Sn3PtS2Se6 (space group P2/m)
functional: HSE06+D3
calculated lowest direct band-gap energy E_dir: 1.265 eV

Bi2LiK4Cs (space group P3m1)
functional: HSE
calculated lowest direct band-gap energy E_dir: 0.507 eV

SnTeS4 (space group P2/m)
functional: DFT-LDA
calculated lowest direct band-gap energy E_dir: 1.140 eV

SnF4 (space group C2/c)
functional: GW (G₀W₀@r2SCAN)
calculated lowest direct band-gap energy E_dir: 6.696 eV

C6H18F2N2Pd (space group C2/m)
functional: HSE
calculated lowest direct band-gap energy E_dir: 4.354 eV

KHTeO3 (space group P-1)
functional: HSE
calculated lowest direct band-gap energy E_dir: 4.789 eV

SrZrN2 (space group R-3m)
functional: HSE
calculated lowest direct band-gap energy E_dir: 1.739 eV

hexagonal BiK3 (space group P6_3/mmc), 1 GPa
functional: r²SCAN
calculated lowest direct band-gap energy E_dir: 0.568 eV

Pb2BaTe3 (space group P-3m1), (0001) in-plane biaxial strain of +1%
functional: evGW0@PBEsol
calculated lowest direct band-gap energy E_dir: 1.722 eV
median photon energy hν for optical transitions: 3.347 eV

ZnCu2Ca2O2S2 (space group I4/mmm)
functional: r2SCAN0
calculated lowest direct band-gap energy E_dir: 3.531 eV

CdLaCsSe3 (space group Cmcm), using the CsLaCdTe3 cell parameters
functional: CAM-B3LYP
calculated lowest direct band-gap energy E_dir: 5.552 eV

PbWO4 (space group P2_13), using the WSnO4 cell parameters
functional: r2SCAN+rVV10
calculated lowest direct band-gap energy E_dir: 4.809 eV
lab value: unstrained PbWO4 (I41/a): optical gap 4.3 eV (exciton peak from polarized reflectivity)

SnAs4Se7 (space group P-3m1)
functional: rev-vdW-DF2
remark: doubtful: the gap is so narrow that the bands may be crossed or inverted
calculated lowest direct band-gap energy E_dir: 0.120 eV

CClF3 (space group Cmc2_1), 4 GPa
functional: HSE12
calculated lowest direct band-gap energy E_dir: 9.307 eV

C5H8N4O4 (space group Cc), 2 GPa
functional: MGGAC
calculated lowest direct band-gap energy E_dir: 4.122 eV

SnAl2GeO7 (space group Cm)
functional: mBJ
calculated lowest direct band-gap energy E_dir: 4.809 eV